When tungsten disulfide (space group P21/c, monoclinic) is calculated with DFT (LDA), the calculated energy gap is 0.00 eV. Experiment gives WS2 (P63/mmc) a band gap of 1.35 eV (indirect).
We ran DFT-PBEsol on Sb2Se2SnTe2 (space group R-3m, rhombohedral) (+1.6% biaxial strain in the (0001) plane) and found that its calculated energy gap is 0.00 eV.
When ordered Cd0.5Zn0.5Se (space group Cm, monoclinic) (-1.6% biaxial strain in the (001) plane) is calculated with HSE06@PBE, the calculated energy gap is 1.78 eV. In experiments on unstrained Cd0.5Zn0.5Se (alloy, F-43m), the band gap is 2.1 eV (experimental value quoted from Adachi's 2009 compilation).
We ran HSE06@PBE on Ba3BiNa3P2 (space group P-6, hexagonal) (+1.8% shear strain between [0001] and [11-20]) and found that its calculated energy gap is 1.11 eV.
We ran DFT-HSE06 on LiOsO3 (space group R-3c) and found that its calculated energy gap is 0.00 eV.
When GeSiO4 (space group Cmmm) (+2.4% uniaxial strain along [001]) is calculated with DFT-PBEsol, the calculated energy gap is 2.79 eV.
When Mn5Si3 (space group P63/mcm) (+1.5% biaxial strain in the (0001) plane) is calculated with DFT-PBEsol, the calculated energy gap is 0.00 eV. Experiment gives unstrained Mn5Si3 (P63/mcm) a band gap of 0 eV (metallic, no gap).
When Bi2O6RuTi (space group P4/mmm, tetragonal) is calculated with DFT-PBEsol, the calculated energy gap is 0.00 eV.
When CoGe2PtSi2 (space group R-3m, rhombohedral) (on the lattice of CoNiGe2Si2) is calculated with RPBE, the calculated energy gap is 0.00 eV.
We ran revTPSS on AgCuIn2Pt4 (space group P4/mmm, tetragonal) and found that its calculated energy gap is 0.00 eV.
When MoSSe (space group P-3m1, trigonal) is calculated with GW (G0W0 from PBE), the calculated energy gap is 0.89 eV. Experimentally, MoSSe (P3m1) has a band gap of 1.96 eV (film, 1 layer, 13 K, scanning tunnelling spectroscopy).
When ordered Al0.8Ga0.2N (space group R3m, rhombohedral) (+1.6% biaxial strain in the (0001) plane, other dimensions held) is calculated with DFT-PBEsol, the calculated energy gap is 2.90 eV.